{"compound": "ordered Zr0.5Ti0.5Te2", "space_group": "No. 10", "method": "r2SCAN+D3(BJ)", "volume [Å³ per atom]": 28.8}
{"compound": "Hg4STe2Se", "space_group": "No. 8", "method": "Stillinger-Weber (force field)", "volume [Å³ per atom]": 29.9}
{"compound": "GeBi2Te4", "space_group": "No. 166", "system": "+1.5% uniaxial strain along [1-100]", "method": "rVV10", "volume [Å³ per atom]": 34.1, "lab value": "unstrained GeBi2Te4 (R-3m): volume 29.61 Å³/atom (diffraction)"}
{"compound": "Al2GaNP2", "space_group": "No. 44", "method": "vdW-DF2", "volume [Å³ per atom]": 18.0}